DFT results

hexagonal TaN (tantalum nitride) (space group P63/mmc) / DFT (PBE) (remark: without LO-TO splitting) / maximum zone-center phonon frequency (no LO-TO splitting): 657 1/cm
monoclinic ordered SnGe0.5Si1.5N4 (space group Pm), uniaxial strain ε = -2.4% along [001] / r2SCAN meta-GGA / longest N–X distance (X = first-shell neighbor): 2.036 Å
trigonal ordered In0.75Ga0.25Se (space group P3m1) / r2SCAN+D3(BJ) (remark: doubtful: it includes the strain energy of another functional's geometry) / E_f: -0.64 eV atom⁻¹
fcc cobalt / WC / average DOS within approximately ±0.2 eV of the Fermi level: 1.148 states/eV per atom / ⟨vF⟩: 3.756 10⁵ m/s / spin polarisation near the Fermi level: -73.75 % / maximum atom-resolved spin moment: 1.692 Bohr magnetons; vs measured: Co (cubic close-packed (fcc), nanocrystalline, Fm-3m): ordered moment 1.8 μB (film, 21.6 nm, for Co, 300 K, SQUID magnetometry)